{"formula": "hexagonal RbYI3", "sg": "P6_3/mmc, hexagonal", "xc": "r2SCAN+rVV10", "volume [Å³ per atom]": 41.7}
{"formula": "Mg3Si2O5(OH)4", "sg": "P63cm", "xc": "r2SCAN+rVV10", "volume [Å³ per atom]": 9.8, "experimental value": "volume 9.89 Å³/atom (diffraction)"}
{"formula": "cubic ScZrZn2", "sg": "Fm-3m, cubic", "xc": "PBEsol", "volume [Å³ per atom]": 17.9}
{"formula": "hexagonal RbCuSe", "sg": "P6_3/mmc, hexagonal", "xc": "r2SCAN+rVV10", "volume [Å³ per atom]": 25.5}
{"formula": "La2C2Cl", "sg": "C2/c", "xc": "r2SCAN", "volume [Å³ per atom]": 21.1}
{"formula": "hexagonal BaPt2", "sg": "P6/mmm, hexagonal", "xc": "r2SCAN+rVV10", "volume [Å³ per atom]": 25.4}
{"formula": "monoclinic PdCl2 (palladium(II) chloride)", "sg": "C2/m, monoclinic", "xc": "r2SCAN+rVV10", "volume [Å³ per atom]": 22.9, "experimental value": "PdCl2 (Pnnm): volume 23.33 Å³/atom (diffraction)"}
{"formula": "rhombohedral ThUC2", "sg": "R-3m, rhombohedral", "xc": "r2SCAN", "volume [Å³ per atom]": 16.8}
{"formula": "KCl3", "sg": "P-3c1", "xc": "r2SCAN+rVV10", "volume [Å³ per atom]": 26.1}
{"formula": "tetragonal BAsS4", "sg": "I-4, tetragonal", "xc": "PBEsol", "volume [Å³ per atom]": 20.0}
{"formula": "cubic LiTcO4 (lithium pertechnetate)", "sg": "Fd-3m, cubic", "xc": "r2SCAN", "volume [Å³ per atom]": 13.4}
{"formula": "tetragonal YbCuSiH", "sg": "P4/nmm, tetragonal", "xc": "PBE", "volume [Å³ per atom]": 13.9}